C3H5AuClN (P2_1/m), external pressure of 8 GPa | r2SCAN+D3(BJ) | calculated smallest direct gap: 3.147 eV
Al2HgCu2S5 (Cm) | DFT (r2SCAN) | mean electron effective mass: 0.24 m_e
Os3Mo (Pmmn) | OFR2 | density of states within about 0.2 eV of the Fermi level: 0.790 states/eV per atom
MnIr4CuGe2 (P4/mmm) | PET-OMat-S (machine-learned potential) (remark: not the ground state) | elastic constant C44: 76.81 GPa | highest zone-centre vibration of the computed cell: 260.1 cm⁻¹ | Poisson's ratio (Hill average): 0.437 | longitudinal speed of sound in a polycrystal: 4.096 km/s | transverse speed of sound in a polycrystal: 1.373 km/s | elastic Debye temperature: 193.1 K
Au6LaSi2 (P4/mmm), +1.6% biaxial strain parallel to (001) | r2SCAN+rVV10 (remark: doubtful) | energy relative to the unstrained cell: 1.241 meV/atom
Ba2AgLiTe2F2 (P-4m2), at the lattice parameters of LiAgPb2Te2F2 | hybrid DFT (HSE06) | calculated smallest direct gap: 2.913 eV
InSiTe3 (P-31m), +1% biaxial strain in the (0001) plane, other dimensions held | r2SCAN+D3(BJ) | energy relative to the unstrained cell: 2.034 meV/atom | mean in-plane stress, positive in tension: 1.036 GPa
C7H7ClO4 (P-1) | SevenNet-0+D3(BJ) (machine-learned potential) | volume: 11 Å³/atom; vs observed: volume = 10.36 Å³/atom (120 K, diffraction)
CuCsSe (P6_3/mmc), at the lattice parameters of TlCuSe | BEEF-vdW | bulk modulus: 60 GPa
Pt6Hf2C (Fm-3m), at the lattice parameters of Hf2Rh6C | PET-OMat-S (machine-learned potential) | elastic constant C11: 447.1 GPa | elastic constant C12: 272.2 GPa | elastic constant C44: -69.95 GPa
VGaO4 (P2/c) | DFT (PBEsol) | onset of strong absorption (10 per μm): 2.121 eV | reflectance at 589 nm: 33.85 % | refractive index at 589 nm: 3.725 | extinction coefficient at 589 nm: 0.445 | refractive index at 193 nm: 2.181 | extinction coefficient at 193 nm: 1.472
Sc5SeP4 (R-3m) | DFT (PBEsol) | lowest optical phonon at the zone centre (negative if imaginary): 95.71 cm⁻¹
Mn7Al2O6 (C2/m) | DFT (r2SCAN) | density of states within about 0.4 eV of the Fermi level: 0.403 states/eV per atom | spin polarisation near the Fermi level: 29.77 % | largest spin moment on one atom: 3.865 μB
IrMo4Al5 (P4/mmm) | PET-OMat-S (machine-learned potential) | lowest optical phonon at the zone centre (negative if imaginary): 50.76 cm⁻¹
PbTaNbV2O11 (R3m), +1% biaxial strain in the (0001) plane | PET-MAD-S 1.6 (machine-learned potential) | volume: 15 Å³/atom
AgBaP (P6_3/mmc) | DFT (r2SCAN) | volume: 26 Å³/atom; vs observed: volume = 25.76 Å³/atom (diffraction)
BiCuSr (P4/nmm) | SevenNet-0 (machine-learned potential) (remark: without LO-TO splitting) | highest zone-center phonon frequency: 125 cm-1
Co7Rh (P-6m2), under biaxial strain of +2.4% in the (11-20) plane, other dimensions fixed | PET-OMat-S (machine-learned potential) | energy relative to the unstrained cell: 16.05 meV/atom | mean in-plane stress, positive in tension: 9.185 GPa
BiSc3Se2 (Immm) | DFT (PBEsol) | volume: 22 Å³/atom
α-CF4 (C2/c), +1.5% biaxial strain parallel to (001) | rVV10 | volume: 13 Å³/atom; vs observed: unstrained CF4 (C2/c): volume = 13.32 Å³/atom (diffraction)
C9H7P3 (P-1) | DFT-LDA (remark: doubtful: it includes the strain energy of another functional's geometry) | formation energy: 0.3 eV/atom
Sb (Im-3m), external pressure of 4 GPa | r2SCAN+SOC | density of states within about 0.2 eV of the Fermi level: 0.560 states/eV per atom | mean Fermi velocity: 15.22 10⁵ m/s
BiIn2NiPd (P3m1), +2.25% biaxial strain parallel to (10-10) | rSCAN | density of states within about 0.2 eV of the Fermi level: 0.462 states/eV per atom
C2H4O2SSe (Pc) | HISS | calculated smallest direct gap: 5.198 eV | hole mass (harmonic mean over directions): 1.682 m_e
Na2CsAs (R3m) | DFT-LDA | density of states within about 0.2 eV of the Fermi level: 0.295 states/eV per atom | mean Fermi velocity: 1.285 10⁵ m/s
Ta5NbS8 (Pm), at 1.5 GPa | DFT (PBEsol) | volume: 18 Å³/atom
CrMo6Ta (C2/m), C2/m-ordered | DFT (r2SCAN) | volume: 15 Å³/atom
Pb6SSeTe4 (Cm) | WC (remark: doubtful) | hole mass (harmonic mean over directions): 0.215 m_e
Mo2GaC MAX phase (P63/mmc), +1.5% uniaxial strain along [11-20] | DFT (r2SCAN) | density of states within about 0.2 eV of the Fermi level: 0.542 states/eV per atom | energy relative to the unstrained cell: 1.508 meV/atom | uniaxial stress, positive in tension: 2.785 GPa
In2Zn3Se6 (R3), uniaxially strained by +2.25% along [11-20] | hybrid DFT (HSE06) | calculated band gap: 1.9 eV
V2Nb2Ti3N7 (R3m), +2.25% biaxial strain parallel to (0001) | DFT (r2SCAN) | density of states within about 0.4 eV of the Fermi level: 0.582 states/eV per atom | mean in-plane stress, positive in tension: 9.285 GPa
Al2SrO4 (Ama2) | hybrid DFT (HSE06) | formation energy: -3.2 eV/atom; vs observed: Al2SrO4 (P21): formation enthalpy = -2338.9 kJ/mol (298 K)